With spin-polarised G0W0 from HSE06, we obtain for manganous oxide (MnO) (No. 194) (start: HSE06) an energy of the lowest unoccupied d state relative to the CBM (G0W0 on HSE06) of 2.91 eV. With r2SCAN+rVV10, we obtain for TiLi4S4 (No. 141) (nonmagnetic calculation) a computed minimum direct energy gap of 2.15 eV. With r²SCAN, we obtain for Mg3Co5B2 (Pbam) a density of 5.60 g cm⁻³, a cohesive energy per atom of 4.16 eV per atom and an electronic DOS g(EF) of 0.379 per eV per atom. Calculations on LiMnO5P (No. 15) with r²SCAN yield a volume of 10 Å3/atom. Experiment gives LiYbF4 (I41/a) an ordered moment of 1.9 μB (for Yb, 0.05 K, neutron powder diffraction). Calculations on LiYbF4 (I41/a) with r2SCAN+rVV10 (remark: the magnetic order is undecided) yield a largest local moment of 0.97 μ_B, a spontaneous magnetization of 0.17 T and a magnetic energy difference ΔE = E_other − EFM (lowest-energy other order) of 0.0 meV per magnetic atom. With r²SCAN, we obtain for RhLiSi (No. 62) a G-modulus of 35 GPa and a Young's modulus of elasticity of 95 GPa. Calculations on Be4Ni3Fe (No. 123) with r²SCAN yield a formation energy of -0.4 eV per atom. Calculations on ZnLi2O2 (No. 43) with HSE yield a computed minimum direct energy gap of 4.23 eV, a density of 3.77 g cm⁻³ and a ΔE vs. competing phases of 42 meV/atom. Calculations on CrVB2O6 (No. 148) with GGA-PBE yield a largest local moment of 2.49 μ_B, a spontaneous magnetization of 0.65 T and a magnetic energy difference ΔE = E_other − EFM (lowest-energy other order) of 14 meV per magnetic atom. With r²SCAN, we obtain for ZnMo2N (No. 164) a bulk modulus of 222 GPa. With r²SCAN, we obtain for AlB2AsO6 (C2) a total magnetic moment per atom of 0.0 μ_B/atom. With r2SCAN+rVV10, we obtain for VHfBr6 (No. 162) a computed minimum direct energy gap of 1.49 eV.